{"formula": "tetragonal HfSi5N8", "sg": "I-4, tetragonal", "xc": "HSE06@PBE", "computed smallest direct gap [eV]": 4.914}
{"formula": "rhombohedral AlGa2InO6", "sg": "R3, rhombohedral", "case": "ordered, space group R3, 54% unlike pairs", "xc": "DFT (PBEsol)", "lattice constant a [Å]": 5.069, "lattice constant c [Å]": 13.59, "density [g/cm³]": 6.216, "mean distance to the nearest neighbour [Å]": 1.932}
{"formula": "HfSi5C3Ge3", "sg": "Pm", "xc": "DFT (PBEsol)", "lattice constant a [Å]": 7.431, "lattice constant b [Å]": 3.018, "lattice constant c [Å]": 8.413, "density [g/cm³]": 5.223, "mean distance to the nearest neighbour [Å]": 2.047, "β of the conventional cell [°]": 105.2}
{"formula": "trigonal ZnCdSSe", "sg": "P3m1, trigonal", "case": "uniaxially strained by +3.6% along [0001], zero transverse strain", "xc": "LAK", "computed band gap [eV]": 1.33, "experimental value": "Cd0.5Zn0.5S0.5Se0.5 (wurtzite, P63mc): band gap = 2.45 eV (film, 300 K, optical transmission)"}
{"formula": "Fe2CoNi", "sg": "I-4m2", "case": "+2.4% uniaxial strain along [110], other dimensions held", "xc": "DFT (PBEsol)", "computed band gap [eV]": 0.00}
{"formula": "rhombohedral Pb2SSe", "sg": "R-3m, rhombohedral", "xc": "r2SCANh", "computed smallest direct gap [eV]": 1.126, "experimental value": "PbS0.5Se0.5 (alloy, Fm-3m): band gap = 0.33 eV (300 K)"}
{"formula": "InS", "case": "free-standing 2D crystal, uniaxially strained in-plane by +1.5%, normal to a shortest lattice vector, remaining dimensions unchanged", "xc": "DFT (PBEsol)", "mean distance to the nearest neighbour [Å]": 2.518, "height between the outermost atoms [Å]": 5.123, "shortest distance from In to its first shell of neighbours [Å]": 2.518, "longest distance from In to its first shell of neighbours [Å]": 2.771}
{"formula": "Hf4P2Se3OCl2", "case": "free-standing 2D crystal", "xc": "DFT (r2SCAN)", "remark": "doubtful", "electron affinity [eV]": 4.83}